{"formula": "tetragonal CoFeHf₂", "sg": "P4/mmm, tetragonal", "xc": "rMS-RPBEl", "N(E) within ~0.2 eV of EF [states/eV per atom]": 0.521, "Fermi velocity averaged over the Fermi surface [10⁵ m/s]": 4.034, "spin polarisation in the vicinity of the Fermi level [%]": 65.91, "largest atomic spin magnetic moment [μ_B]": 1.126}
{"formula": "hexagonal GeMn₅", "sg": "P-62m, hexagonal", "xc": "PBEsol", "N(E) within ~0.2 eV of EF [states/eV per atom]": 0.936, "Voigt–Reuss–Hill shear modulus [GPa]": 95.22, "VRH Young's modulus [GPa]": 256.9, "C11 [GPa]": 428.0, "C12 [GPa]": 263.0, "C13 [GPa]": 170.4}
{"formula": "orthorhombic NiSi₄Ta₂Ti", "sg": "Pmm2, orthorhombic", "case": "under an applied pressure of 6 GPa", "xc": "PBEsol", "N(E) within ~0.2 eV of EF [states/eV per atom]": 0.674}
{"formula": "rhombohedral Ge₂Pb₂Si", "sg": "R3m, rhombohedral", "xc": "r2SCAN", "N(E) within ~0.2 eV of EF [states/eV per atom]": 0.273}
{"formula": "orthorhombic Co₂IrNb", "sg": "Amm2, orthorhombic", "case": "uniaxial ε_[010] = +2%, ε⊥ = 0", "xc": "r2SCAN", "N(E) within ~0.2 eV of EF [states/eV per atom]": 0.776, "strain energy per atom [meV atom⁻¹]": 6.993, "uniaxial stress σ (positive in tension) [GPa]": 8.728}
{"formula": "hexagonal Co₅NiPd₄", "sg": "P-6m2, hexagonal", "xc": "MS-B86bl", "N(E) within ~0.2 eV of EF [states/eV per atom]": 0.911, "spin polarisation in the vicinity of the Fermi level [%]": -63.26, "largest atomic spin magnetic moment [μ_B]": 1.961}
{"formula": "Fe3AlB4", "sg": "Pmmm", "xc": "PBEsol", "N(E) within ~0.2 eV of EF [states/eV per atom]": 0.539, "spin polarisation in the vicinity of the Fermi level [%]": -35.53, "largest atomic spin magnetic moment [μ_B]": 1.145, "magnetocrystalline anisotropy energy (MAE, easy axis positive) [meV atom⁻¹]": 0.016, "uniaxial magnetocrystalline anisotropy constant Ku (positive for easy axis) [MJ/m³]": 0.320, "μ_orb of the most magnetic element [μ_B]": 0.002}
{"formula": "tetragonal Au₂Cd₂ScY", "sg": "P4/mmm, tetragonal", "case": "-3% equibiaxial strain in (110)", "xc": "vdW-DF3-opt1", "N(E) within ~0.2 eV of EF [states/eV per atom]": 0.480}
{"formula": "TaS₂ (tantalum(IV) sulfide)", "case": "two-dimensional crystal, uniaxial strain of -1.2% in the sheet plane, transverse to the shortest primitive vector", "xc": "WC", "N(E) within ~0.2 eV of EF [states/eV per atom]": 0.766}
{"formula": "hexagonal Cu₂Nb", "sg": "P6/mmm, hexagonal", "xc": "HSE06", "N(E) within ~0.2 eV of EF [states/eV per atom]": 0.216, "Fermi velocity averaged over the Fermi surface [10⁵ m/s]": 6.548, "Voigt–Reuss–Hill shear modulus [GPa]": 89.25, "VRH Young's modulus [GPa]": 228.1, "C11 [GPa]": 307.6, "C12 [GPa]": 104.8}
{"formula": "tetragonal AgBCuGaO₄", "sg": "I-4, tetragonal", "case": "in the NaAgGaBO₄ lattice", "xc": "PBEsol", "N(E) within ~0.2 eV of EF [states/eV per atom]": 0.541}
{"formula": "tetragonal Pb₂FeTaO₆ (lead iron tantalate)", "sg": "P4/mmm, tetragonal", "xc": "r2SCAN", "remark": "not the ground state", "N(E) within ~0.2 eV of EF [states/eV per atom]": 0.113, "spin polarisation in the vicinity of the Fermi level [%]": -64.25, "largest atomic spin magnetic moment [μ_B]": 4.078, "observed": "Pb2FeTaO6 (alloy, R3m): ordered moment 3.08 μB (for Fe, 10 K, neutron powder diffraction)"}